DFT results

[PET-OMAD-S (machine-learned potential)] trigonal Cd₆S₃Te₂Se in #157 (remark: without LO-TO splitting): highest-frequency Γ mode without LO–TO splitting = 261 cm-1
[r2SCAN+rVV10] trigonal zirconium diselenide (ZrSe₂) in #164 (remark: without LO-TO splitting): highest-frequency Γ mode without LO–TO splitting = 252 cm-1
[PET-OMat-S (machine-learned potential)] orthorhombic Pt₃Ni₃Al₂ in #47 (remark: without LO-TO splitting): highest-frequency Γ mode without LO–TO splitting = 324 cm-1
[PET-OMat-S (machine-learned potential)] monoclinic HfSiC₂ in #6 (remark: without LO-TO splitting): highest-frequency Γ mode without LO–TO splitting = 844 cm-1
[MACE-MPA-0 (machine-learned potential)] rhombohedral ordered Al₀.₅In₀.₅GaO₃ in #146 (remark: without LO-TO splitting): highest-frequency Γ mode without LO–TO splitting = 644 cm-1
[CHGNet 0.3.0 (machine-learned potential)] hexagonal ordered Si₀.₅Ge₀.₅ in #187, +2.4% biaxial strain in the (10-10) plane (remark: without LO-TO splitting): highest-frequency Γ mode without LO–TO splitting = 351 cm-1; vs measured: Si0.5Ge0.5 (diamond-type random alloy, Fd-3m): highest zone-centre phonon 490 cm⁻¹ (film, 300 K, Raman scattering)
[DFT (PBEsol)] trigonal ordered In₀.₅Ga₀.₅As in #156 (remark: without LO-TO splitting): highest-frequency Γ mode without LO–TO splitting = 249 cm-1
[DFT (PBEsol)] orthorhombic ordered Ge₀.₃₇₅Si₀.₆₂₅ in #38 (remark: without LO-TO splitting): highest-frequency Γ mode without LO–TO splitting = 484 cm-1
[PET-MAD-S 1.6 (machine-learned potential)] Y4GaN5 in R-3m (remark: without LO-TO splitting): highest-frequency Γ mode without LO–TO splitting = 583 cm-1
[DFT (PBEsol)] alpha-B in R-3m (remark: without LO-TO splitting): highest-frequency Γ mode without LO–TO splitting = 1183 cm-1
[PBE+D3(BJ)] rhombohedral BiPSeTe₂ in #160 (remark: without LO-TO splitting): highest-frequency Γ mode without LO–TO splitting = 263 cm-1
[SevenNet-0 (machine-learned potential)] In5P3Bi2 in I-4m2 (remark: doubtful: it relaxed to a cell whose proportions differ from the given one's by over 8%; without LO-TO splitting): highest-frequency Γ mode without LO–TO splitting = 287 cm-1
[DFT (PBE)] rhombohedral Sb in R-3m, +1% uniaxial strain along [11-20] (remark: without LO-TO splitting): highest-frequency Γ mode without LO–TO splitting = 150 cm-1; vs measured: unstrained Sb (A7 (Sb-I), R-3m): highest zone-centre phonon 149.8 cm⁻¹ (300 K, Raman spectroscopy)
[DFT (r2SCAN)] PbCd2SeTe2 in Cm (remark: without LO-TO splitting): highest-frequency Γ mode without LO–TO splitting = 174 cm-1
[PET-OMAD-S (machine-learned potential)] tetragonal Ba₂SbI in #123, +2.4% biaxial strain in the (001) plane, other dimensions held (remark: without LO-TO splitting): highest-frequency Γ mode without LO–TO splitting = 109 cm-1
[DFT (LDA)] rhombohedral antimony telluride (Sb₂Te₃) in #166, -1.5% uniaxial strain along [11-20] (remark: without LO-TO splitting): highest-frequency Γ mode without LO–TO splitting = 169 cm-1; vs measured: unstrained Sb2Te3 (rhombohedral, R-3m): highest zone-centre phonon 165 cm⁻¹ (Raman spectroscopy)
[DFT (PBEsol)] rhombohedral magnesium germanium nitride (MgGeN₂) in #160, -0.75% biaxial strain in the (0001) plane (remark: without LO-TO splitting): highest-frequency Γ mode without LO–TO splitting = 828 cm-1
[DFT (PBE)] InGaPAs in Pmm2 (remark: without LO-TO splitting): highest-frequency Γ mode without LO–TO splitting = 308 cm-1
[DFT (r2SCAN)] t-zirconia, at 2.5 GPa (remark: without LO-TO splitting): highest-frequency Γ mode without LO–TO splitting = 661 cm-1; vs measured: ZrO2 (tetragonal, P42/nmc) at ambient pressure: highest zone-centre phonon 648 cm⁻¹ (powder, Raman spectroscopy)
[MACE-MPA-0 (machine-learned potential)] AuCu3-type LaBi₃ (remark: without LO-TO splitting): highest-frequency Γ mode without LO–TO splitting = 86 cm-1
[SevenNet-l3i5 (machine-learned potential)] rhombohedral SiTiN₂ in #166 (remark: without LO-TO splitting): highest-frequency Γ mode without LO–TO splitting = 836 cm-1
[DFT (PBE)] Sn2SiGeO8 in Immm, +1% biaxial strain in the (001) plane (remark: without LO-TO splitting): highest-frequency Γ mode without LO–TO splitting = 756 cm-1
[Vashishta (force field)] wurtzite indium phosphide, +4.5% uniaxial strain along [0001], other dimensions held (remark: without LO-TO splitting): highest-frequency Γ mode without LO–TO splitting = 312 cm-1; vs measured: unstrained InP (zincblende, F-43m): highest zone-centre phonon 308.2 cm⁻¹ (4.2 K, quoted from earlier work)
[DFT (PBE)] In2Al3PAs4 in Cm (remark: without LO-TO splitting): highest-frequency Γ mode without LO–TO splitting = 401 cm-1
[revPBE+D3] trigonal Se in P3221, -1.5% uniaxial strain along [11-20] (remark: without LO-TO splitting): highest-frequency Γ mode without LO–TO splitting = 212 cm-1; vs measured: unstrained Se (trigonal, P3121): highest zone-centre phonon 29.5 meV, or 238 cm⁻¹ (A1 mode, Raman)
[PET-OMat-S (machine-learned potential)] monoclinic Zr₂WPtSi₄ in #6 (remark: without LO-TO splitting): highest-frequency Γ mode without LO–TO splitting = 400 cm-1
[DFT (r2SCAN)] tetragonal Ba₄Zr₃SnO₁₂ in #123, -2% biaxial strain in the (001) plane (remark: without LO-TO splitting): highest-frequency Γ mode without LO–TO splitting = 691 cm-1
[DFT (PBEsol)] B2 ruthenium aluminide in #221, on the lattice of RuGa (remark: without LO-TO splitting): highest-frequency Γ mode without LO–TO splitting = 314 cm-1
[PET-OMat-S (machine-learned potential)] monoclinic Ti₂IrPdSi₄ in #6 (remark: without LO-TO splitting): highest-frequency Γ mode without LO–TO splitting = 448 cm-1
[MACE-MPA-0 (machine-learned potential)] tetragonal NaZn₂Ge₂ in #139, +2% uniaxial strain along [001] (remark: without LO-TO splitting): highest-frequency Γ mode without LO–TO splitting = 218 cm-1
[PET-OMAD-S (machine-learned potential)] trigonal CaGaGeH in #156, +2% biaxial strain in the (0001) plane, other dimensions held (remark: without LO-TO splitting): highest-frequency Γ mode without LO–TO splitting = 1173 cm-1
[PBE+D3] GaAl2PAs2 in I-4m2, +3% biaxial strain in the (001) plane (remark: without LO-TO splitting): highest-frequency Γ mode without LO–TO splitting = 395 cm-1